Within Boltzmann equation in PET-MAD, on a structure that the potential relaxed and DFT didn't, clinosafflorite (cobalt diarsenide) (temperature: 300) is found to have an average lattice thermal conductivity at 300 K from the Boltzmann transport equation with a machine-learned potential of 24.43 W/mK, a MLIP-BTE lattice thermal conductivity κL in the best-conducting direction at 300 K of 28.27 W/mK, a phonon thermal conductivity κph in the direction where it is lowest, from the Boltzmann equation with an ML potential at 300 K of 18.17 W/mK, a max/min LTC anisotropy at 300 K (MLIP-BTE) of 1.56, an average isotopically pure lattice thermal conductivity at 300 K (BTE, machine-learning potential) of 24.43 W/mK and an average phonon linewidth as a percentage of frequency at 300 K from a BTE calculation with a machine learning potential (MLP) of 0.3 %. Experiment gives it a thermal conductivity of 11.7 W/(m K) (polycrystal, 300 K, total thermal conductivity).

Within Boltzmann equation in PET-MAD, on a structure that the potential relaxed and DFT didn't, TlCuSe [Pnma] (temperature: 300) is found to have an average lattice thermal conductivity at 300 K from the Boltzmann transport equation with a machine-learned potential of 0.66 W/mK, a MLIP-BTE lattice thermal conductivity κL in the best-conducting direction at 300 K of 0.83 W/mK, a phonon thermal conductivity κph in the direction where it is lowest, from the Boltzmann equation with an ML potential at 300 K of 0.41 W/mK, a max/min LTC anisotropy at 300 K (MLIP-BTE) of 2.02, an average isotopically pure lattice thermal conductivity at 300 K (BTE, machine-learning potential) of 0.67 W/mK and an average phonon linewidth as a percentage of frequency at 300 K from a BTE calculation with a machine learning potential (MLP) of 6.4 %. As measured, TlCuSe (P4/nmm) has a thermal conductivity of 0.7 W/(m K) (polycrystal, 295 K, laser flash with Dulong-Petit heat capacity).

Within Boltzmann equation in PET-OMat, on a structure that the potential relaxed and DFT didn't, CoAsS [P213] (temperature: 300) is found to have an average lattice thermal conductivity at 300 K from the Boltzmann transport equation with a machine-learned potential of 23.58 W/mK, a MLIP-BTE lattice thermal conductivity κL in the best-conducting direction at 300 K of 23.58 W/mK, a phonon thermal conductivity κph in the direction where it is lowest, from the Boltzmann equation with an ML potential at 300 K of 23.58 W/mK, a max/min LTC anisotropy at 300 K (MLIP-BTE) of 1.00, an average isotopically pure lattice thermal conductivity at 300 K (BTE, machine-learning potential) of 23.65 W/mK and an average phonon linewidth as a percentage of frequency at 300 K from a BTE calculation with a machine learning potential (MLP) of 0.3 %.

Within Boltzmann equation in PET-MAD, on a structure that the potential relaxed and DFT didn't, ZnWO4 (zinc tungstate) [P2/c] (temperature: 300) is found to have an average lattice thermal conductivity at 300 K from the Boltzmann transport equation with a machine-learned potential of 3.46 W/mK, a MLIP-BTE lattice thermal conductivity κL in the best-conducting direction at 300 K of 5.22 W/mK, a phonon thermal conductivity κph in the direction where it is lowest, from the Boltzmann equation with an ML potential at 300 K of 2.01 W/mK, a max/min LTC anisotropy at 300 K (MLIP-BTE) of 2.60, an average isotopically pure lattice thermal conductivity at 300 K (BTE, machine-learning potential) of 3.48 W/mK and an average phonon linewidth as a percentage of frequency at 300 K from a BTE calculation with a machine learning potential (MLP) of 3.3 %. In experiments on it, the thermal conductivity is 3.17 W/(m K) (along b, 300 K, steady-state longitudinal heat flow).

Cs3InP2 [Ibam] (temperature: 300) was studied in Boltzmann equation in PET-MAD, on a structure that the potential relaxed and DFT didn't, where its average lattice thermal conductivity at 300 K from the Boltzmann transport equation with a machine-learned potential equals 0.66 W/mK, its MLIP-BTE lattice thermal conductivity κL in the best-conducting direction at 300 K equals 1.02 W/mK, its phonon thermal conductivity κph in the direction where it is lowest, from the Boltzmann equation with an ML potential at 300 K equals 0.45 W/mK, its max/min LTC anisotropy at 300 K (MLIP-BTE) equals 2.24, its average isotopically pure lattice thermal conductivity at 300 K (BTE, machine-learning potential) equals 0.66 W/mK and its average phonon linewidth as a percentage of frequency at 300 K from a BTE calculation with a machine learning potential (MLP) equals 3.0 %.

2H-LiTaS2 (temperature: 300) was studied in Boltzmann equation in PET-MAD, on a structure that the potential relaxed and DFT didn't, where its average lattice thermal conductivity at 300 K from the Boltzmann transport equation with a machine-learned potential equals 5.37 W/mK, its MLIP-BTE lattice thermal conductivity κL in the best-conducting direction at 300 K equals 7.00 W/mK, its phonon thermal conductivity κph in the direction where it is lowest, from the Boltzmann equation with an ML potential at 300 K equals 2.11 W/mK, its max/min LTC anisotropy at 300 K (MLIP-BTE) equals 3.32, its average isotopically pure lattice thermal conductivity at 300 K (BTE, machine-learning potential) equals 5.40 W/mK and its average phonon linewidth as a percentage of frequency at 300 K from a BTE calculation with a machine learning potential (MLP) equals 2.7 %.

Within Boltzmann equation in PET-MAD, on a structure that the potential relaxed and DFT didn't, PbBeF4 [I41/a] (temperature: 300) is found to have an average lattice thermal conductivity at 300 K from the Boltzmann transport equation with a machine-learned potential of 1.28 W/mK, a MLIP-BTE lattice thermal conductivity κL in the best-conducting direction at 300 K of 1.45 W/mK, a phonon thermal conductivity κph in the direction where it is lowest, from the Boltzmann equation with an ML potential at 300 K of 0.93 W/mK, a max/min LTC anisotropy at 300 K (MLIP-BTE) of 1.56, an average isotopically pure lattice thermal conductivity at 300 K (BTE, machine-learning potential) of 1.28 W/mK and an average phonon linewidth as a percentage of frequency at 300 K from a BTE calculation with a machine learning potential (MLP) of 7.8 %.

Within Boltzmann equation in PET-MAD, on a structure that the potential relaxed and DFT didn't, RbP2N3F2 [Fdd2] (temperature: 300) is found to have an average lattice thermal conductivity at 300 K from the Boltzmann transport equation with a machine-learned potential of 2.12 W/mK, a MLIP-BTE lattice thermal conductivity κL in the best-conducting direction at 300 K of 2.58 W/mK, a phonon thermal conductivity κph in the direction where it is lowest, from the Boltzmann equation with an ML potential at 300 K of 1.56 W/mK, a max/min LTC anisotropy at 300 K (MLIP-BTE) of 1.65, an average isotopically pure lattice thermal conductivity at 300 K (BTE, machine-learning potential) of 2.12 W/mK and an average phonon linewidth as a percentage of frequency at 300 K from a BTE calculation with a machine learning potential (MLP) of 2.7 %.

Within Boltzmann equation in PET-MAD, on a structure that the potential relaxed and DFT didn't, Y4O5S [P-3m1] (temperature: 300) is found to have an average lattice thermal conductivity at 300 K from the Boltzmann transport equation with a machine-learned potential of 4.34 W/mK, a MLIP-BTE lattice thermal conductivity κL in the best-conducting direction at 300 K of 4.87 W/mK, a phonon thermal conductivity κph in the direction where it is lowest, from the Boltzmann equation with an ML potential at 300 K of 3.29 W/mK, a max/min LTC anisotropy at 300 K (MLIP-BTE) of 1.48, an average isotopically pure lattice thermal conductivity at 300 K (BTE, machine-learning potential) of 4.36 W/mK and an average phonon linewidth as a percentage of frequency at 300 K from a BTE calculation with a machine learning potential (MLP) of 2.8 %.

Within Boltzmann equation in PET-OMat, on a structure that the potential relaxed and DFT didn't, Sr2HgUO6 [P21/c] (temperature: 300) is found to have an average lattice thermal conductivity at 300 K from the Boltzmann transport equation with a machine-learned potential of 1.97 W/mK, a MLIP-BTE lattice thermal conductivity κL in the best-conducting direction at 300 K of 2.90 W/mK, a phonon thermal conductivity κph in the direction where it is lowest, from the Boltzmann equation with an ML potential at 300 K of 1.38 W/mK, a max/min LTC anisotropy at 300 K (MLIP-BTE) of 2.10, an average isotopically pure lattice thermal conductivity at 300 K (BTE, machine-learning potential) of 1.97 W/mK and an average phonon linewidth as a percentage of frequency at 300 K from a BTE calculation with a machine learning potential (MLP) of 3.9 %.

Cu2AlRhO4 [R-3m] (temperature: 300) was studied in Boltzmann equation in PET-MAD, on a structure that the potential relaxed and DFT didn't, where its average lattice thermal conductivity at 300 K from the Boltzmann transport equation with a machine-learned potential equals 38.73 W/mK, its MLIP-BTE lattice thermal conductivity κL in the best-conducting direction at 300 K equals 41.20 W/mK, its phonon thermal conductivity κph in the direction where it is lowest, from the Boltzmann equation with an ML potential at 300 K equals 33.78 W/mK, its max/min LTC anisotropy at 300 K (MLIP-BTE) equals 1.22, its average isotopically pure lattice thermal conductivity at 300 K (BTE, machine-learning potential) equals 39.44 W/mK and its average phonon linewidth as a percentage of frequency at 300 K from a BTE calculation with a machine learning potential (MLP) equals 2.2 %.

TaVFe2Sb2 [R3m] (temperature: 300) was studied in Boltzmann equation in PET-OMat (on a structure that the potential relaxed and DFT didn't), where its average lattice thermal conductivity at 300 K from the Boltzmann transport equation with a machine-learned potential equals 10.50 W/mK, its average isotopically pure lattice thermal conductivity at 300 K (BTE, machine-learning potential) equals 10.60 W/mK, its average phonon linewidth as a percentage of frequency at 300 K from a BTE calculation with a machine learning potential (MLP) equals 0.6 % and its Λ50 at 300 K (phonon BTE, MLIP) equals 56.4 nm.